DFT results

orthorhombic ordered Zr0.5Ti0.5NCl [Pmm2, No. 25] by PET-OMAD-S+D3(BJ) (machine-learned potential) → lowest zone-center optical phonon frequency (negative if imaginary) 79.03 cm⁻¹
orthorhombic ordered Hf0.25Ti0.75O2 [C222, No. 21], -1% biaxial strain in the (001) plane by GFN1-xTB (tight binding) (remark: doubtful) → harmonic mean of the directional hole effective masses 3.334 m_0
hexagonal WP [P-6m2, No. 187] by GGA-PBE → volume per atom 14.7 Å^3/atom [experimental value: WP (Pnma): volume 14.39 Å³/atom (diffraction)]
TaWO4 [P-6m2], -0.75% biaxial strain in the (0001) plane by GGA-PBEsol → calculated E_g 0.00 eV
orthorhombic Ga2Sb3N4As [Imm2, No. 44] by r²SCAN → crystal density 5.987 g/cm3, average nearest-neighbor distance 2.080 Å, cell parameter a 3.179 Å, unit-cell parameter b 3.324 Å, cell length c 33.36 Å, d_avg (Sb site to first-shell neighbours) 2.399 Å
W4Mo3 [Fmm2], +1% uniaxial strain along [010] by PET-MAD-S 1.6 (machine-learned potential) → volume per atom 16.0 Å^3/atom
monoclinic Pt2CoNi2Al5 [C2/m, No. 12], -0.8% uniaxial strain along [010] by PET-OMat-S (machine-learned potential) → volume per atom 13.1 Å^3/atom
trigonal ScBiAl2O6 [P-3m1, No. 164] by GGA-PBE → CBM effective mass 0.44 m_0